Simulation summary

With PBEsol, we obtain for O₈Pb₂SiSn in C2/m (remark: without LO-TO splitting) a highest optical phonon frequency at Γ of 708 cm-1.
With WC, we obtain for K2NiF4-type Rb2ZnF4 in I4/mmm (remark: without LO-TO splitting) a highest optical phonon frequency at Γ of 367 cm-1.
With HSE06, we obtain for CuEuIrZn in R3m (remark: without LO-TO splitting) a highest optical phonon frequency at Γ of 230 cm-1.
Calculations on Ba₂IrNZn in P4/mmm with HISS (remark: without LO-TO splitting) yield a highest optical phonon frequency at Γ of 803 cm-1.
Calculations on CaCoFeP₂ in I4̄m2 with r²SCAN (remark: doubtful: it relaxed to a cell whose proportions differ from the given one's by over 8%; without LO-TO splitting) yield a highest optical phonon frequency at Γ of 415 cm-1.
Calculations on Ni3Au2Bi in P-6m2 with PBEsol (remark: without LO-TO splitting) yield a highest optical phonon frequency at Γ of 252 cm-1.
Calculations on YAuAgIn in F-43m with PBEsol (remark: without LO-TO splitting) yield a highest optical phonon frequency at Γ of 159 cm-1.
With r²SCAN, we obtain for Hf₃Ir₄Ti in Imm2 (-0.5% biaxial strain in the (100) plane) (remark: without LO-TO splitting) a highest optical phonon frequency at Γ of 241 cm-1.
Calculations on Pt3B2 in R-3c with PBEsol (remark: without LO-TO splitting) yield a highest optical phonon frequency at Γ of 570 cm-1.
Calculations on AsGa₃NP in Imm2 with PBEsol (remark: without LO-TO splitting) yield a highest optical phonon frequency at Γ of 456 cm-1.
Calculations on BrCl₃Cs₂I₂Pb₂ in Amm2 with CAM-B3LYP (remark: without LO-TO splitting) yield a highest optical phonon frequency at Γ of 213 cm-1.
With r²SCAN, we obtain for Br₆K₂LaRb in R3 (-1% biaxial strain in the (0001) plane) (remark: without LO-TO splitting) a highest optical phonon frequency at Γ of 160 cm-1.
Calculations on Hf₃Nb₅Ru₄ in I4/mmm (+2% uniaxial strain along [001], other dimensions held) with SevenNet-l3i5 (machine-learned potential) (remark: without LO-TO splitting) yield a highest optical phonon frequency at Γ of 163 cm-1.
Calculations on MgSe₃Zn₂ in P3̄m1 with PBEsol (remark: without LO-TO splitting) yield a highest optical phonon frequency at Γ of 278 cm-1.
With r2SCAN+D3(BJ), we obtain for CCl₂La₂ in P3̄m1 (remark: without LO-TO splitting) a highest optical phonon frequency at Γ of 450 cm-1.
With r²SCAN, we obtain for AuCuGa₂O₄ in P6̄m2 (on the lattice of AgCuGa2O4) (remark: without LO-TO splitting) a highest optical phonon frequency at Γ of 740 cm-1.
With rVV10, we obtain for vanadium disulfide in R3m (remark: without LO-TO splitting) a highest optical phonon frequency at Γ of 391 cm-1. In the lab, VS2 (P-3m1) shows a highest zone-centre phonon of 390 cm⁻¹ (powder, 5 K, far-infrared absorption in a CsI pellet).
Calculations on Cl₂INa in R3̄m with HSE03 (remark: without LO-TO splitting) yield a highest optical phonon frequency at Γ of 262 cm-1.
Calculations on Al₃InP₃Sb in P3m1 with HSE06 (remark: without LO-TO splitting) yield a highest optical phonon frequency at Γ of 455 cm-1.
Calculations on CdYAuGa in F-43m with r²SCAN (remark: without LO-TO splitting) yield a highest optical phonon frequency at Γ of 166 cm-1.
With rVV10, we obtain for 4Hb-tantalum disulfide in P6₃/mmc (-1% biaxial strain in the (0001) plane) (remark: without LO-TO splitting) a highest optical phonon frequency at Γ of 380 cm-1. Measurements on unstrained TaS2 (2H, P63/mmc) find a highest zone-centre phonon of 400 cm⁻¹ (Raman spectroscopy).
Calculations on Ni₂PdPt in P4/mmm with SevenNet-0 (machine-learned potential) (remark: without LO-TO splitting) yield a highest optical phonon frequency at Γ of 224 cm-1.
With HSEsol, we obtain for ScAgCuZn in F-43m (remark: without LO-TO splitting) a highest optical phonon frequency at Γ of 244 cm-1.
With GFN1-xTB (tight binding), we obtain for CGe₃Si₄ in Amm2 (remark: without LO-TO splitting) a highest optical phonon frequency at Γ of 611 cm-1.
Calculations on nickel germanide in P6₃/mmc with LDA (remark: without LO-TO splitting) yield a highest optical phonon frequency at Γ of 329 cm-1.
Calculations on Ti2WNi in Fm-3m (+1.5% uniaxial strain along [001]) with HSE06 (remark: without LO-TO splitting) yield a highest optical phonon frequency at Γ of 285 cm-1.
Calculations on HfMoS₃Te in P3m1 with r2SCAN+rVV10 (remark: without LO-TO splitting) yield a highest optical phonon frequency at Γ of 347 cm-1.
Calculations on AuBaO₂ in P6₃/mmc with HISS (remark: without LO-TO splitting) yield a highest optical phonon frequency at Γ of 731 cm-1.
Calculations on CGe₂SiSn₄ in Amm2 (+0.8% uniaxial strain along [100]) with HSE06 (remark: without LO-TO splitting) yield a highest optical phonon frequency at Γ of 516 cm-1.
Calculations on HgMg₃Te₄ in P4̄3m (+3% uniaxial strain along [001]) with HSE06 (remark: without LO-TO splitting) yield a highest optical phonon frequency at Γ of 269 cm-1.
Calculations on As₂HgK₂Na₂ in R3̄m with r²SCAN (remark: without LO-TO splitting) yield a highest optical phonon frequency at Γ of 237 cm-1.
Calculations on gallium arsenide with PET-OMat-S (machine-learned potential) (remark: without LO-TO splitting) yield a highest optical phonon frequency at Γ of 252 cm-1. Experimentally, it has a highest zone-centre phonon of 269.1 cm⁻¹ (polycrystal, 295 K, micro-Raman).